DFT results

## hexagonal MoN₂ (molybdenum dinitride) [P-6m2, no. 187]
PBE0 results
calculated largest spacing between adjacent energy levels near the Fermi level: 1.757 eV
calculated energy gap between occupied and unoccupied states: 1.757 eV

## Ti2Si3C5 [Imm2], neutral C vacancy (next to 1 Si and 3 Ti), 50-atom cell
PBE0 results
calculated largest spacing between adjacent energy levels near the Fermi level: 1.033 eV

## rhombohedral Al3 Ga3 In1 P7 [R3m, no. 160]
HSE06 results
calculated largest spacing between adjacent energy levels near the Fermi level: 1.859 eV
calculated energy gap between occupied and unoccupied states: 1.859 eV

## rhombohedral Hf1 Nb3 O6 [R-3, no. 148], As_O defect (3-fold site), 1 in 24
HSE06 results
calculated largest spacing between adjacent energy levels near the Fermi level: 0.934 eV
calculated energy gap between occupied and unoccupied states: 0.838 eV
net spin magnetisation per cell: 1 μ_B
maximum spin magnetic moment on a single atom: 0.206 μ_B

## orthorhombic K1 Na1 S1 [Pnma, no. 62]
HSE06 results
calculated largest spacing between adjacent energy levels near the Fermi level: 3.576 eV
calculated energy gap between occupied and unoccupied states: 3.576 eV

## trigonal Bi2 Cl2 S1 Te1 [P3m1, no. 156], Br_Cl defect (site 1 of 2), 1 in 8
HSE06+D3(BJ) results
calculated largest spacing between adjacent energy levels near the Fermi level: 1.545 eV
calculated energy gap between occupied and unoccupied states: 1.545 eV

## cubic BZO [Pm-3m, no. 221], Bi_Ba defect, 1 in 8
HSE06 results
remark: doubtful: the run may have ended in a false, metastable or unconverged electronic or spin state
calculated largest spacing between adjacent energy levels near the Fermi level: 4.728 eV
calculated energy gap between occupied and unoccupied states: 0.000 eV
net spin magnetisation per cell: 0.000 μ_B
maximum spin magnetic moment on a single atom: 0.000 μ_B
measured: undoped BaZrO3 (cubic perovskite, Pm-3m): band gap 5.3 eV

## AgAlSe2O8 [C2/m]
DD-RSH-CAM results
calculated largest spacing between adjacent energy levels near the Fermi level: 6.458 eV
calculated energy gap between occupied and unoccupied states: 6.458 eV

## orthorhombic Se2 Te3 Zn5 [Imm2, no. 44]
HSE12+SOC results
calculated largest spacing between adjacent energy levels near the Fermi level: 2.018 eV
calculated energy gap between occupied and unoccupied states: 2.018 eV

## rhombohedral Ag₃PO₄ (silver orthophosphate) [R3c, no. 161], Ge_P defect, 1 in 8
r2SCAN results
calculated largest spacing between adjacent energy levels near the Fermi level: 0.775 eV
calculated energy gap between occupied and unoccupied states: 0.000 eV

## β-tellurium trioxide, Be_Te defect, 1 in 8
HSE06 results
remark: doubtful
calculated largest spacing between adjacent energy levels near the Fermi level: 1.137 eV
measured: undoped TeO3 (R-3c): optical gap 3.1 eV (at an unstated temperature, by diffuse reflectance)

## In5Al2As4Sb3 [Cm], neutral As-on-Sb antisite (next to 4 In), 28-atom cell
HSE06 results
remark: doubtful: the run may have ended in a false, metastable or unconverged electronic or spin state
calculated largest spacing between adjacent energy levels near the Fermi level: 0.333 eV
calculated energy gap between occupied and unoccupied states: 0.333 eV

## monoclinic F6 In2 Zr1 [C2/m, no. 12]
HISS results
remark: doubtful: it relaxed to a cell whose proportions differ from the given one's by over 8%
calculated largest spacing between adjacent energy levels near the Fermi level: 4.043 eV
calculated energy gap between occupied and unoccupied states: 4.043 eV

## monoclinic Ba1 N3 W1 [C2/m, no. 12], Se_N defect (next to 1 N), 1 in 18
r2SCAN results
calculated largest spacing between adjacent energy levels near the Fermi level: 0.900 eV
calculated energy gap between occupied and unoccupied states: 0.000 eV

## rhombohedral La1 Rb1 Se2 [R-3m, no. 166], Br_Se defect, 12.5% Br
OFR2 results
calculated largest spacing between adjacent energy levels near the Fermi level: 2.222 eV
calculated energy gap between occupied and unoccupied states: 0.000 eV

## F4 In2 Pb1, sheet
PBEsol results
calculated largest spacing between adjacent energy levels near the Fermi level: 2.869 eV
calculated energy gap between occupied and unoccupied states: 2.869 eV

## orthorhombic As1 Ca2 Mg1 P1 [Cmc2₁, no. 36], v_As (q = 0) defect, 30-atom cell
r2SCANh results
calculated largest spacing between adjacent energy levels near the Fermi level: 0.665 eV
calculated energy gap between occupied and unoccupied states: 0.461 eV
net spin magnetisation per cell: 1 μ_B
maximum spin magnetic moment on a single atom: 0.086 μ_B

## orthorhombic Br1 I2 Na3 [Immm, no. 71]
PBEsol results
calculated largest spacing between adjacent energy levels near the Fermi level: 3.479 eV
calculated energy gap between occupied and unoccupied states: 3.479 eV

## rhombohedral Ba3 Mo1 O6 [R-3, no. 148]
DD-r2SCANH results
calculated largest spacing between adjacent energy levels near the Fermi level: 4.719 eV
calculated energy gap between occupied and unoccupied states: 4.719 eV

## beta-As2Te3 [R-3m], Br substituting for Te (6-fold site), 1 in 21
HSE06+D3(BJ) results
calculated largest spacing between adjacent energy levels near the Fermi level: 0.239 eV
calculated energy gap between occupied and unoccupied states: 0.000 eV
measured: undoped As2Te3 (C2/m): band gap 1.0 eV (298 K)

## rhombohedral Ni3 O6 Pt1 [R3, no. 146], Pt_Ni (q = 0) defect (site 2 of 3), 40-atom cell
r2SCAN50 results
calculated largest spacing between adjacent energy levels near the Fermi level: 3.458 eV
calculated energy gap between occupied and unoccupied states: 3.458 eV
net spin magnetisation per cell: 4 μ_B
maximum spin magnetic moment on a single atom: 1.821 μ_B

## CaSb2F12 [C2], neutral O interstitial, 45-atom cell
HISS results
calculated largest spacing between adjacent energy levels near the Fermi level: 6.919 eV
calculated energy gap between occupied and unoccupied states: 6.919 eV

## monoclinic Cu2 Li2 O6 Te1 [C2/m, no. 12]
HSE06 results
calculated largest spacing between adjacent energy levels near the Fermi level: 3.882 eV
calculated energy gap between occupied and unoccupied states: 3.882 eV
maximum spin magnetic moment on a single atom: 0.738 μ_B

## monoclinic Ge3 N8 Si2 Sn1 [C2/m, no. 12]
HISS results
calculated largest spacing between adjacent energy levels near the Fermi level: 3.818 eV
calculated energy gap between occupied and unoccupied states: 3.818 eV